Simulation summary

Task: estimate the DFT (PBEsol) result for FeRhAl2 [Fm-3m].
Answer: calculated density 7.094 g/cc, mean nearest-neighbor separation 2.529 Å, cell parameter a 5.840 Å and avg. NN distance at the Fe site (8 neighbors) 2.529 Å

Q: What does DFT-LDA give for ordered Ga0.5In0.5N [Pmc21, orthorhombic] (Pm configuration, 67% heteroatomic pairs)?
A: The calculated density is 6.803 g/cc and the mean nearest-neighbor separation is 1.982 Å.

Task: estimate the r2SCAN meta-GGA result for Mo2Ru2CAs3 [P3m1, trigonal].
Answer: calculated density 9.220 g/cc, mean nearest-neighbor separation 2.401 Å, cell parameter a 3.125 Å, unit-cell edge length c 13.43 Å and mean first-shell distance ⟨R⟩ for the As site 2.522 Å

Task: estimate the DFT (PBE) result for VSi [Amm2, orthorhombic].
Answer: calculated density 4.936 g/cc, mean nearest-neighbor separation 2.537 Å, cell parameter a 3.891 Å, unit-cell parameter b 2.996 Å, unit-cell edge length c 4.562 Å and minimum pair distance r_min around V sites 2.537 Å

Task: estimate the DFT (PBEsol) result for RuIrCuNi [P4mm, tetragonal].
Answer: calculated density 13.91 g/cc, mean nearest-neighbor separation 2.529 Å, cell parameter a 2.667 Å, unit-cell edge length c 6.974 Å and avg. NN distance at the Ni site (8 neighbors) 2.514 Å

Q: What does DFT (PBEsol) give for CoNiCuAl [P4mm, tetragonal]?
A: The calculated density is 7.564 g/cc, the mean nearest-neighbor separation is 2.436 Å, the cell parameter a is 2.880 Å, the unit-cell edge length c is 5.508 Å and the avg. NN distance at the Co site (14 neighbors) is 2.609 Å.

Experimentally, GeO2 (rutile, P42/mnm) has a density of 6.2777 g/cm³ (298 K, X-ray density).
Q: What does DFT (PBE) give for GeO2 [R32]?
A: The calculated density is 2.983 g/cc, the mean nearest-neighbor separation is 1.760 Å, the cell parameter a is 8.499 Å, the unit-cell edge length c is 8.380 Å and the avg. NN distance at the Ge site (4 neighbors) is 1.763 Å.

Q: What does DFT (PBEsol) give for VNi3Si4 [Pm]?
A: The calculated density is 5.821 g/cc, the mean nearest-neighbor separation is 2.328 Å, the cell parameter a is 5.595 Å, the unit-cell parameter b is 2.817 Å, the unit-cell edge length c is 6.143 Å and the conventional-cell β is 90.34 deg.

Experiment gives ZrN (Fm-3m) a density of 7.32 g/cm³ (theoretical density) and a = 4.62 Å (NaCl type (B1)).
Q: What does DFT (PBEsol) give for cubic ZrN?
A: The calculated density is 7.413 g/cc, the mean nearest-neighbor separation is 2.276 Å, the cell parameter a is 4.551 Å and the avg. NN distance at the Zr site (6 neighbors) is 2.276 Å.

Q: What does DFT (PBEsol) give for ordered Cd0.5Mg0.5Te [P4/mmm, tetragonal]?
A: The calculated density is 6.170 g/cc, the mean nearest-neighbor separation is 2.973 Å, the cell parameter a is 4.204 Å, the unit-cell edge length c is 5.968 Å and the avg. NN distance at the Mg site (6 neighbors) is 2.976 Å.

Measurements on Sn (Fd-3m) find a density of 5.77 g/cm³ (α (gray tin, diamond cubic)) and a = 6.489 Å (α (gray tin, diamond cubic), 298 K).
Task: estimate the DFT (PBEsol) result for α-Sn.
Answer: calculated density 5.646 g/cc, mean nearest-neighbor separation 2.830 Å, cell parameter a 6.537 Å and avg. NN distance at the Sn site (4 neighbors) 2.830 Å

Experiment gives CaSiO3 (wollastonite, triclinic, P-1) a density of 2.915 g/cm³.
Task: estimate the DFT (PBE) result for CaSiO3 [R-3c, rhombohedral].
Answer: calculated density 4.103 g/cc, mean nearest-neighbor separation 1.929 Å, cell parameter a 5.111 Å, unit-cell edge length c 12.47 Å and avg. NN distance at the Ca site (6 neighbors) 2.476 Å

Q: What does DFT (PBEsol) give for BaFeSTe [Pmm2, orthorhombic]?
A: The calculated density is 5.725 g/cc, the mean nearest-neighbor separation is 2.630 Å, the cell parameter a is 4.579 Å, the unit-cell parameter b is 4.770 Å, the unit-cell edge length c is 9.371 Å and the avg. NN distance at the Fe site (5 neighbors) is 2.501 Å.

Measurements on TiRu (Pm-3m) find a = 3.067 Å (diffraction).
Q: What does DFT (PBEsol) give for CsCl-type TiRu?
A: The calculated density is 8.758 g/cc, the mean nearest-neighbor separation is 2.637 Å, the cell parameter a is 3.045 Å and the avg. NN distance at the Ti site (8 neighbors) is 2.637 Å.

Q: What does DFT (PBE) give for In4Al3GaS12 [R3]?
A: The calculated density is 4.100 g/cc, the mean nearest-neighbor separation is 2.445 Å, the cell parameter a is 6.389 Å, the unit-cell edge length c is 34.19 Å and the avg. NN distance at the S site (4 neighbors) is 2.559 Å.

Task: estimate the DFT (PBEsol) result for InSn [Pm-3m, cubic].
Answer: calculated density 7.484 g/cc, mean nearest-neighbor separation 3.229 Å, cell parameter a 3.728 Å and minimum pair distance r_min around Sn sites 3.229 Å

Task: estimate the DFT (PBE) result for KNaGe7 [P3m1, trigonal].
Answer: calculated density 4.692 g/cc, mean nearest-neighbor separation 2.814 Å, cell parameter a 6.284 Å, unit-cell edge length c 5.905 Å and mean first-shell distance ⟨R⟩ for the Ge site 2.997 Å

Experimentally, HfSiO4 (I41/a) has a density of 7.76 g/cm³ (scheelite type) and a = 4.719, c = 10.433 Å (scheelite type).
Q: What does DFT (PBEsol) give for scheelite-type HfSiO4?
A: The calculated density is 7.748 g/cc, the mean nearest-neighbor separation is 1.736 Å, the cell parameter a is 4.720 Å, the unit-cell edge length c is 10.41 Å and the avg. NN distance at the Si site (4 neighbors) is 1.658 Å.

Q: What does DFT (PBE) give for MgZnMo2O8 [P2, monoclinic]?
A: The calculated density is 5.024 g/cc, the mean nearest-neighbor separation is 1.869 Å, the cell parameter a is 4.737 Å, the unit-cell parameter b is 5.797 Å, the unit-cell edge length c is 4.929 Å and the conventional-cell β is 90.12 deg.

Q: What does DFT (PBE) give for HfGeO4 [Pnc2, orthorhombic]?
A: The calculated density is 8.013 g/cc, the cell parameter a is 4.968 Å, the unit-cell parameter b is 4.798 Å, the unit-cell edge length c is 5.479 Å and the avg. NN distance at the Hf site (6 neighbors) is 2.096 Å.

In experiments on BiFeO3 (rhombohedral R3c), the density is 8.33 g/cm³ (powder, X-ray density, XRD Rietveld).
Q: What does DFT (PBEsol) give for cubic BiFeO3?
A: The calculated density is 9.467 g/cc, the mean nearest-neighbor separation is 2.057 Å, the cell parameter a is 3.800 Å and the minimum pair distance r_min around Bi sites is 2.687 Å.

Task: estimate the DFT (PBE) result for BaAl2ZrO6 [P4/mmm, tetragonal].
Answer: calculated density 5.861 g/cc, mean nearest-neighbor separation 2.015 Å, cell parameter a 3.773 Å, unit-cell edge length c 7.532 Å and avg. NN distance at the Zr site (12 neighbors) 2.538 Å

Task: estimate the PBE+D3(BJ) result for ZnSnO2 [P4mm, tetragonal].
Answer: calculated density 5.349 g/cc, mean nearest-neighbor separation 2.075 Å, cell parameter a 3.888 Å, unit-cell edge length c 4.438 Å and avg. NN distance at the Zn site (4 neighbors) 2.021 Å

Task: estimate the r2SCAN meta-GGA result for K6ZnTe4 [P63mc, hexagonal].
Answer: calculated density 3.121 g/cc, mean nearest-neighbor separation 3.150 Å, cell parameter a 10.91 Å, unit-cell edge length c 8.362 Å and mean first-shell distance ⟨R⟩ for the Te site 2.729 Å

Q: What does DFT (PBE) give for NaLi3C2O6 [C2/m, monoclinic] (pressure: 8 GPa)?
A: The calculated density is 2.568 g/cc, the mean nearest-neighbor separation is 1.566 Å, the minimum first-shell coordination distance d_min of O is 1.286 Å, the longest O bond length in the first coordination shell is 1.295 Å and the volume change is -23.49 %.

Q: What does DFT (PBEsol) give for NaInGeF6 [F-43m, cubic]?
A: The calculated density is 3.821 g/cc, the mean nearest-neighbor separation is 1.999 Å, the cell parameter a is 8.262 Å and the avg. NN distance at the In site (12 neighbors) is 2.931 Å.

Measurements on RuSi (Pm-3m) find a density of 8.5 g/cm³ (β, B2) and a = 2.909 Å (CsCl type).
Q: What does DFT (PBEsol) give for B2 RuSi?
A: The calculated density is 8.697 g/cc, the mean nearest-neighbor separation is 2.521 Å, the cell parameter a is 2.911 Å and the avg. NN distance at the Ru site (8 neighbors) is 2.521 Å.

Task: estimate the DFT (PBEsol) result for HfZrSe4 [R-3m].
Answer: calculated density 7.698 g/cc, mean nearest-neighbor separation 2.662 Å, cell parameter a 4.949 Å, unit-cell edge length c 17.87 Å and avg. NN distance at the Se site (4 neighbors) 2.821 Å

Q: What does DFT (PBE) give for ZrWMnOs [I-4m2, tetragonal]?
A: The calculated density is 13.76 g/cc, the mean nearest-neighbor separation is 2.732 Å, the cell parameter a is 4.468 Å, the unit-cell edge length c is 6.289 Å and the avg. NN distance at the W site (8 neighbors) is 2.732 Å.

Task: estimate the DFT (PBEsol) result for FeNiSi4 [R-3m].
Answer: calculated density 4.936 g/cc, mean nearest-neighbor separation 2.295 Å, cell parameter a 3.771 Å, unit-cell edge length c 18.59 Å and avg. NN distance at the Fe site (8 neighbors) 2.295 Å

Q: What does r2SCAN+rVV10 give for PtReSe2Te2 [Pm, monoclinic]?
A: The calculated density is 9.470 g/cc, the mean nearest-neighbor separation is 2.554 Å, the cell parameter a is 5.686 Å, the unit-cell parameter b is 3.577 Å, the unit-cell edge length c is 6.861 Å and the conventional-cell β is 93.31 deg.

Q: What does DFT (PBEsol) give for Pb2RuSnO6 [P4/mmm, tetragonal]?
A: The calculated density is 9.447 g/cc, the mean nearest-neighbor separation is 2.150 Å, the cell parameter a is 3.967 Å, the unit-cell edge length c is 8.154 Å and the avg. NN distance at the Ru site (6 neighbors) is 1.988 Å.